Li3AuO [Pm-3m]
functional: SCAN
shear modulus (Hill average): 37.26 GPa
Young's modulus (Hill average): 92.19 GPa
elastic constant C11: 97.28 GPa
elastic constant C12: 39.05 GPa
elastic constant C44: 43.95 GPa

VHgNa4O5 [Cmcm, #63]
functional: PBE+U
largest spin moment on one atom: 0.970 μB

diamond cubic Sn
functional: LDA
volume: 33.0 Å³/atom
experiment: volume 34.19 Å³/atom (diffraction)

EuAg5 [P6/mmm], -1% biaxial strain in the (0001) plane
functional: PBE
net moment: 1.19 μB/atom